Calculated properties

formula, symmetry, system, functional, remark, result, measured
MgSnCl6, P312, -, PBEsol, -, G_VRH 19.00 GPa; modulus of elasticity (Hill average) 48.22 GPa; elastic stiffness coefficient c11 57.19 GPa; elastic stiffness coefficient c12 21.74 GPa; elastic stiffness coefficient c13 22.64 GPa, -
Nd2BiO2, I4/mmm, -, PBEsol, -, density ρ 8.361 g/cm³; average nearest-neighbor distance 2.538 angstrom; lattice constant a 3.928 angstrom; c-axis length 13.63 angstrom; average of the 4 shortest interatomic distances from the Nd site 2.279 angstrom, a = 3.993 Å (powder)
Ca2AgPt3, R-3m, -, r²SCAN, -, volume 19 Å3/atom, -
zinc blende MgSe, F-43m, -, HSEsol, -, calculated electronic band gap 3.5 eV, band gap 4.0 eV (zincblende)
Mn2Pt3Pd3, P1, -, PBEsol, -, volume 14 Å3/atom, -
BaTi2AlO6, Cm, +1% strain applied along the [001] axis, PBEsol, -, volume 11 Å3/atom, -
Ti5Cu3Al2, P3m1, -, PET-OMat-S (machine-learned potential), -, lowest zone-center optical phonon frequency (negative if imaginary) 37.63 cm⁻¹, -
BaLuP2O8, P-3m1, "+2% equibiaxial strain in (0001), other strain components zero", r²SCAN, -, density of electronic states g(E) within roughly 0.4 eV on either side of the Fermi level 0.817 states/eV per atom; strain energy per atom 7.208 meV atom⁻¹; mean biaxial stress (tension positive) 3.487 GPa, -
V2CoIrSi2, P-4m2, on the lattice of Nb2CoIrSi2, PBE0, -, calculated electronic band gap 2.0 eV, -
Ru2Al3Ga, C2, -, PBEsol+DMFT, -, calculated electronic band gap 0.0 eV, -
NaBaPbNbO6, F-43m, -, r²SCAN, -, ΔEf -2.3 eV per atom, -
TaTiCo3Al3, Pmm2, -, r²SCAN, "doubtful: the cells may be in different spin or electronic states, so their differences needn't come from the stated change", ΔEf -0.2 eV per atom, -
BaCO3, R32, -, MGGAC, -, calculated minimum direct band gap 5.168 eV, -
FeRhPt4, Amm2, on the lattice of FeRhNi4, SCAN, -, net spin moment 0.7 Bohr magnetons per atom, -
IrAlO4, Cmmm, -, HSE06, doubtful: it includes the strain energy of another functional's geometry, energy relative to the ordered I41md structure 61.92 meV atom⁻¹, -
Sr2PbB3P3O15, C2, -, r²SCAN, -, smallest first-neighbour distance of boron 1.435 angstrom; largest B–ligand distance in the first coordination shell 1.519 angstrom, -